Computed values

Within r²SCAN shifted to the HSE06 gap, CsNa2LiF4 (Cmcm) is found to have a refractive index at 589 nm (along a) of 1.45, a refractive index at 589 nm (along b) of 1.44 and a refractive index at 589 nm (along c) of 1.43. Within r²SCAN+U+rVV10 shifted to the HSE06 gap, NaLi2TiBr6 (P1, triclinic) is found to have a refractive index at 589 nm (at 63° from b) of 1.94, a refractive index at 589 nm (at 20° from c) of 1.96 and a refractive index at 589 nm (at 27° from a) of 1.98. Na2TlPaTe4 (P2/m, monoclinic) was studied in r²SCAN+rVV10 shifted to the HSE06 gap, where its refractive index at 589 nm (nearly perpendicular to the bc plane) equals 3.01, its refractive index at 589 nm (along b) equals 3.53 and its refractive index at 589 nm (at 9° from c) equals 3.78. Within r²SCAN+rVV10 shifted to the HSE06 gap, Ca2PbHgCl8 (P2/m, monoclinic) is found to have a refractive index at 589 nm (at 40° from c) of 1.87, a refractive index at 589 nm (at 40° from a) of 1.89 and a refractive index at 589 nm (along b) of 1.93. Within r²SCAN+rVV10 shifted to the HSE06 gap, CdAt2 (R-3m, rhombohedral) is found to have a refractive index at 589 nm (across c) of 2.71 and a refractive index at 589 nm (along c) of 2.68. LiMg2ScS4 (P2/m, monoclinic) was studied in r²SCAN shifted to the HSE06 gap, where its refractive index at 589 nm (at 41° from c) equals 2.44, its refractive index at 589 nm (along b) equals 2.49 and its refractive index at 589 nm (at 22° from a) equals 2.56. C23H22BrN3O3 (P1, triclinic) was studied in r²SCAN+rVV10 shifted to the HSE06 gap, where its refractive index at 589 nm (nearly perpendicular to the ac plane) equals 1.67, its refractive index at 589 nm (at 25° from a) equals 1.76 and its refractive index at 589 nm (at 27° from c) equals 1.86. Rb2Hg2Te2Se (C2/m, monoclinic) was studied in r²SCAN+rVV10 shifted to the HSE06 gap, where its refractive index at 589 nm (at 15° from a) equals 2.86, its refractive index at 589 nm (along b) equals 2.84 and its refractive index at 589 nm (at 51° from c) equals 3.46. Ba2WF8 (C2/m) was studied in r²SCAN+U shifted to the HSE06 gap, where its refractive index at 589 nm (along b) equals 1.53, its refractive index at 589 nm (at 34° from c) equals 1.56 and its refractive index at 589 nm (at 15° from a) equals 1.58. Within r²SCAN+rVV10 shifted to the HSE06 gap, C30H28S2 (P-1, triclinic) is found to have a refractive index at 589 nm (at 11° from c) of 1.65, a refractive index at 589 nm (at 13° from a) of 1.87 and a refractive index at 589 nm (at 30° from b) of 2.34. Within r²SCAN shifted to the HSE06 gap, K3Ca2PuO6 (C2/m, monoclinic) is found to have a refractive index at 589 nm (perpendicular to the ab plane) of 1.80, a refractive index at 589 nm (at 9° from b) of 1.86 and a refractive index at 589 nm (at 10° from a) of 1.87. C22H20N2O18U2 (P-1, triclinic) was studied in r²SCAN+rVV10 shifted to the HSE06 gap, where its refractive index at 589 nm (at 48° from b) equals 1.67, its refractive index at 589 nm (at 27° from c) equals 1.83 and its refractive index at 589 nm (at 39° from a) equals 1.96. Within r²SCAN shifted to the HSE06 gap, Ge7Si9 (P1, triclinic) is found to have a refractive index at 589 nm (at 19° from c) of 4.08, a refractive index at 589 nm (at 19° from b) of 4.09 and a refractive index at 589 nm (at 3° from a) of 4.11. Within r²SCAN+rVV10 shifted to the HSE06 gap, C10H8AgCuN5O8 (P-1, triclinic) is found to have a refractive index at 589 nm (at 34° from c) of 1.66, a refractive index at 589 nm (at 18° from a) of 1.84 and a refractive index at 589 nm (at 46° from b) of 1.98. Within r²SCAN+rVV10 shifted to the HSE06 gap, RbY2AgSe4 (Cmcm, orthorhombic) is found to have a refractive index at 589 nm (along a) of 2.72, a refractive index at 589 nm (along b) of 2.62 and a refractive index at 589 nm (along c) of 2.71. SrAuScTe3 (Cmcm, orthorhombic) was studied in r²SCAN+rVV10 shifted to the HSE06 gap, where its refractive index at 589 nm (along a) equals 3.73, its refractive index at 589 nm (along b) equals 3.73 and its refractive index at 589 nm (along c) equals 4.54. orpiment (As2S3) (P2_1/c, monoclinic) was studied in r²SCAN+rVV10 shifted to the HSE06 gap, where its refractive index at 589 nm (along b) equals 2.70, its refractive index at 589 nm (along a) equals 2.86 and its refractive index at 589 nm (perpendicular to the ab plane) equals 3.12. As measured, it has a refractive index of 2.81 (at 671 nm, middle principal value, principal index alpha in lithium light). Rb2WF6 (P-3m1, trigonal) was studied in r²SCAN+U shifted to the HSE06 gap, where its refractive index at 589 nm (across c) equals 1.58 and its refractive index at 589 nm (along c) equals 1.55. Within r²SCAN shifted to the HSE06 gap+SOC, Bi3AlO6 (Cmc2_1, orthorhombic) is found to have a refractive index at 589 nm (along a) of 2.55, a refractive index at 589 nm (along b) of 2.51 and a refractive index at 589 nm (along c) of 2.53. C4H8Cl3NO (Cc, monoclinic) was studied in r²SCAN+rVV10 shifted to the HSE06 gap, where its refractive index at 589 nm (at 54° from a) equals 1.56, its refractive index at 589 nm (along b) equals 1.65 and its refractive index at 589 nm (at 36° from c) equals 1.70. K2MoI4O14 (C2/c) was studied in r²SCAN shifted to the HSE06 gap, where its refractive index at 589 nm (along b) equals 1.95, its refractive index at 589 nm (at 13° from c) equals 2.05 and its refractive index at 589 nm (at 26° from a) equals 2.11. orthorhombic HoFeO3 was studied in r²SCAN+U shifted to the HSE06 gap, where its refractive index at 589 nm (along a) equals 2.28, its refractive index at 589 nm (along b) equals 2.22 and its refractive index at 589 nm (along c) equals 2.26. TiRuF6 (R-3, rhombohedral) was studied in r²SCAN+U shifted to the HSE06 gap, where its refractive index at 589 nm (across c) equals 3.89 and its refractive index at 589 nm (along c) equals 4.34. Within r²SCAN+U shifted to the HSE06 gap, delafossite CuFeO2 is found to have a refractive index at 589 nm (across c) of 3.59 and a refractive index at 589 nm (along c) of 3.36. Within r²SCAN shifted to the HSE06 gap, K2TeF6 (P31c, trigonal) is found to have a refractive index at 589 nm (across c) of 1.59 and a refractive index at 589 nm (along c) of 1.51. Tl5AtCl4 (C2/m) was studied in r²SCAN+rVV10 shifted to the HSE06 gap, where its refractive index at 589 nm (along b) equals 2.41, its refractive index at 589 nm (at 4° from a) equals 2.41 and its refractive index at 589 nm (nearly perpendicular to the ab plane) equals 2.42. CsMo2O2(PO4)(P2O7) (P2/c) was studied in r²SCAN+U shifted to the HSE06 gap, where its refractive index at 589 nm (nearly perpendicular to the ab plane) equals 1.78, its refractive index at 589 nm (along b) equals 1.79 and its refractive index at 589 nm (at 3° from a) equals 1.90. PbZn(SeO4)2 (R-3, rhombohedral) was studied in r²SCAN shifted to the HSE06 gap+SOC, where its refractive index at 589 nm (across c) equals 2.01 and its refractive index at 589 nm (along c) equals 1.95. Within r²SCAN+rVV10 shifted to the HSE06 gap, GaAlS2 (C2/c, monoclinic) is found to have a refractive index at 589 nm (at 19° from a) of 2.61, a refractive index at 589 nm (along b) of 2.61 and a refractive index at 589 nm (at 27° from c) of 2.69. CdIBr2 (P-1, triclinic) was studied in r²SCAN+rVV10 shifted to the HSE06 gap, where its refractive index at 589 nm (at 28° from a) equals 1.92, its refractive index at 589 nm (at 13° from c) equals 1.94 and its refractive index at 589 nm (at 23° from b) equals 2.29. Within r²SCAN+rVV10 shifted to the HSE06 gap, C13H14N2O2 (P-1, triclinic) is found to have a refractive index at 589 nm (at 42° from b) of 1.53, a refractive index at 589 nm (at 48° from b) of 1.90 and a refractive index at 589 nm (at 46° from a) of 2.36. Within r²SCAN+U shifted to the HSE06 gap, Cr3O4 (I4_1/amd, tetragonal) is found to have a refractive index at 589 nm (across c) of 2.37 and a refractive index at 589 nm (along c) of 2.38.